Computed values

Crystal & Symmetry & Functional & Atomic volume [Å³/atom] & lab value \\
\hline
tetragonal Pt3YGe & P4mm, tetragonal & r²SCAN & 18.6 & - \\
trigonal V2Ni4O9 & P-3c1, trigonal & r²SCAN+U & 9.7 & - \\
orthorhombic Ti6Ge5 & Ibam, orthorhombic & r²SCAN & 15.9 & volume 16.00 Å³/atom (diffraction) \\
BaCr2O4 & Pmmn & r²SCAN & 13.4 & volume 13.37 Å³/atom (diffraction) \\
cubic GaFe10B3 & Fm-3m, cubic & r²SCAN & 10.8 & - \\
rhombohedral FeMnCl4 & R-3m, rhombohedral & r²SCAN+U+rVV10 & 22.2 & - \\
triclinic Tl2GeS3 & P-1, triclinic & r²SCAN & 27.8 & - \\
Cs2Rh2Sn & R-3m & r²SCAN+rVV10 & 40.5 & - \\
MgGa2Te4 & I-4 & r²SCAN+rVV10 & 31.9 & - \\
La2InN & Cmcm & HSE06 & 24.3 & - \\
Bi3O2S3 & C2/m & r²SCAN+rVV10 & 20.5 & Bi3O2S3 (I4/mmm): volume 20.31 Å³/atom (diffraction) \\
tetragonal PtY2BaO5 & P4/mbm, tetragonal & r²SCAN & 14.0 & - \\
Cu (copper) & - & GGA-PBEsol & 11.3 & volume 11.83 Å³/atom (diffraction) \\
orthorhombic Ag4Y3Ge4 & Immm, orthorhombic & r²SCAN+rVV10 & 19.9 & - \\
rhombohedral AuPt3 & R-3m, rhombohedral & r²SCAN & 15.8 & - \\
tetragonal SnZn2GeSb4 & I-4, tetragonal & HSEsol & 29.2 & - \\